Calculated properties

Compound	Space group	System	Functional	Remark	Result	experiment
trigonal AuSbSn2	P-3m1, no. 164	-	PET-OMat-S (machine-learned potential)	-	cell volume per atom 27.6 Å³/atom	-
PbSe	-	freestanding sheet, -0.5% in-plane uniaxial strain perpendicular to the shortest lattice vector	PET-OMat-S (machine-learned potential)	without LO-TO splitting	highest optical phonon frequency at Γ 164 cm^-1	-
orthorhombic CuMnSbO4	Pnma, no. 62	-	PBE+U	-	highest spin magnetic moment among all atomic sites 4.630 Bohr magnetons	-
monoclinic Cd6S3Se2Te	Cm, no. 8	-	PBEsol	-	shortest center-to-vertex distance in the Te coordination polyhedron 2.755 Å; maximum first-shell Te–neighbour separation r_max 2.787 Å	-
PdNi7Ge4Si4	Pm	+1.6% uniaxial strain along [001]	r2SCAN	-	maximum first-shell Si–neighbour separation r_max 2.818 Å; average transverse strain -0.535 %	-
B20 FeSi	-	-1% equibiaxial strain in (111)	PBE	-	computed Eg 0.15 eV	unstrained FeSi (cubic B20, P213): band gap 0.07 eV (single crystal, 10 K, infrared reflectivity with Kramers-Kronig analysis)
orthorhombic ordered Cs0.5Na0.5Cd4Bi3	Pmmm, no. 47	-	MACE-MPA-0 (machine-learned potential)	-	cell volume per atom 33.0 Å³/atom	-
MoWS4	-	sheet, +1.5% uniaxial strain in its plane, at right angles to a shortest lattice vector	HSEsol	-	computed Eg 2.17 eV	-
WAl2	P6222	on the lattice of WSi2	r2SCAN	-	mean nearest-neighbour (NN) spacing 2.568 Å; avg. NN distance at the Al site (10 neighbors) 2.614 Å	-
tetragonal RuCo2NiSi8	P4/mmm, no. 123	-	LDA	-	cell volume per atom 13.0 Å³/atom	-
orthorhombic MgCoO2	Pmmm, no. 47	-1% equibiaxial strain in (100)	LDA	-	lattice constant a 2.875 Å; unit-cell edge length b 2.940 Å; length of lattice vector c 4.114 Å; crystallographic density Dx 5.503 g/cm^3; mean nearest-neighbour (NN) spacing 2.056 Å; shortest center-to-vertex distance in the Mg coordination polyhedron 2.056 Å	-
orthorhombic Fe5Co3PtNi	Amm2, no. 38	-	PET-OMat-S (machine-learned potential)	-	frequency of the lowest Γ-point optical mode (negative values denote imaginary frequencies) 96.03 cm^-1	-
VBr3	-	sheet, +1.5% biaxial strain in its plane	LAK	-	magnetic moment per atom 0.50 μB per atom	-
1T-HfSe2	P-3m1, no. 164	-	HSE06	-	computed Eg (direct) 2.220 eV	smallest direct gap 2.02 eV (1T, reflectivity)
YScAl2O6	P-3m1	on the lattice of YLuAl2O6	PBEsol	-	frequency of the lowest Γ-point optical mode (negative values denote imaginary frequencies) 118.5 cm^-1	-
tetragonal Pb2WTeO8	I-4, no. 82	with the lattice vectors of Ba2WTeO8	PBEsol	-	mh* (harmonic average over directions) 1.716 mₑ	-
rhombohedral HfCo3	R-3m, no. 166	-	r2SCAN+rVV10	-	cell volume per atom 12.7 Å³/atom	-
monoclinic ordered Co2Hf0.5Zr0.5Si2	C2/m, no. 12	uniaxial strain ∥ [100]: +1%	MACE-MPA-0 (machine-learned potential)	-	cell volume per atom 13.6 Å³/atom	-
trigonal Na2CoGaO4	P-3m1, no. 164	at 10 GPa	PBE	-	cell volume per atom 9.6 Å³/atom	-
monoclinic Mg3Cd3S4Se2	Cm, no. 8	-	PBEsol	-	lattice constant a 12.63 Å; unit-cell edge length b 3.810 Å; length of lattice vector c 10.78 Å; crystallographic density Dx 4.926 g/cm^3; mean nearest-neighbour (NN) spacing 2.643 Å; angle between the a and c axes of the conventional cell 115.2 °	-
NbMoN2	P-6m2	at 5 GPa	WC	-	N(E) within ~0.2 eV of EF 0.374 states/eV per atom	-
monoclinic ordered KSn0.5Ge0.5Cl3	Pm, no. 6	-1.5% equibiaxial strain in (100)	r2SCAN	-	lattice constant a 5.744 Å; unit-cell edge length b 6.871 Å; length of lattice vector c 7.726 Å; crystallographic density Dx 2.723 g/cm^3; mean nearest-neighbour (NN) spacing 2.573 Å; shortest center-to-vertex distance in the Cl coordination polyhedron 2.314 Å	-
halite (NaCl)	-	uniaxial strain ∥ [001]: +2%	HSE06@PBE	-	computed Eg (direct) 6.426 eV	unstrained NaCl (Fm-3m): band gap 8.7 eV (single crystal, direct)
trigonal Ba3ZrSn2O9	P-3m1, no. 164	-	r2SCAN	-	computed Eg 3.52 eV	-